tetragonal Fe2CoNi in I-4m2 / SCAN (remark: doubtful: it includes the strain energy of another functional's geometry) / energy of formation -0.06 eV per atom
cubic SrZn2 in Fd-3m / RPBE / energy of formation -0.19 eV per atom
trigonal Mg2PI in P3m1 / PBE+D3+SOC / energy of formation -0.92 eV per atom
trigonal KBa2Bi3O9 in P-3m1 / MACE-MPA-0 (machine-learned potential) / energy of formation -1.76 eV per atom
Ge4S7Se in R3m / DFT (PBEsol) / energy of formation -0.26 eV per atom
tetragonal MgY2Ge2 in P4/mbm / DFT (PBEsol) / energy of formation -0.86 eV per atom
HfSeTe, nanosheet / DFT (PBEsol) / energy of formation -1.04 eV per atom
trigonal ordered Ge0.75Si0.25 in P3m1 / PET-OMAD-S (machine-learned potential) / energy of formation 0.01 eV per atom
hexagonal MoPtS4 in P-6m2 / DFT (PBEsol) (remark: doubtful: it includes the strain energy of another functional's geometry) / energy of formation -0.43 eV per atom
tetragonal MoGeSi in I4mm / DFT (PBE) (remark: doubtful: it includes the strain energy of another functional's geometry) / energy of formation -0.29 eV per atom
cubic InBaH3 in Pm-3m / r2SCAN meta-GGA / energy of formation -0.10 eV per atom
monoclinic In5BSbPAs4 in Pm / DFT (PBE) / energy of formation 0.01 eV per atom
YZn2 in P63/mmc / SevenNet-0 (machine-learned potential) / energy of formation -0.36 eV per atom [measured: YZn2 (Imma): formation enthalpy -143.8 kJ/mol (powder, 298 K, zinc vapour pressure by dew point)]
hexagonal MoC in P63/mmc / DFT (PBE) (remark: doubtful: it includes the strain energy of another functional's geometry) / energy of formation 0.00 eV per atom [measured: MoC (simple hexagonal, P-6m2): formation enthalpy -8.4 kJ/mol (298 K)]
orthorhombic NaAgFe2O3 in P212121 / PBE+U / energy of formation -1.20 eV per atom
orthorhombic ScInZr2N4 in Cmmm / WC (remark: doubtful: it includes the strain energy of another functional's geometry) / energy of formation -1.38 eV per atom
orthorhombic ordered Ta0.5Nb0.5N in Pmm2 / LAK (remark: doubtful: it includes the strain energy of another functional's geometry) / energy of formation -1.26 eV per atom
tetragonal ZnFeO2 in P4/mmm / DFT (PBEsol) / energy of formation -1.07 eV per atom
orthorhombic Sc2TaNbAg4 in Pmm2 / DFT (PBE) (remark: doubtful: it includes the strain energy of another functional's geometry) / energy of formation 0.15 eV per atom
Mg3LaMn4O12 in Im-3 / PBE+U / energy of formation -2.48 eV per atom
orthorhombic Ge9C in Imm2 / DFT (PBEsol) / energy of formation 0.21 eV per atom
romarchite (SnO) / SevenNet-0 (machine-learned potential) (remark: doubtful: it includes the strain energy of another functional's geometry) / energy of formation -1.32 eV per atom [measured: formation enthalpy -286 kJ/mol (298 K)]
rhombohedral ZnSnO3 in R3m / r2SCAN+D3(BJ) / energy of formation -1.63 eV per atom
CaPbRu2O6 in P4/mmm / MACE-MPA-0 (machine-learned potential) / energy of formation -1.42 eV per atom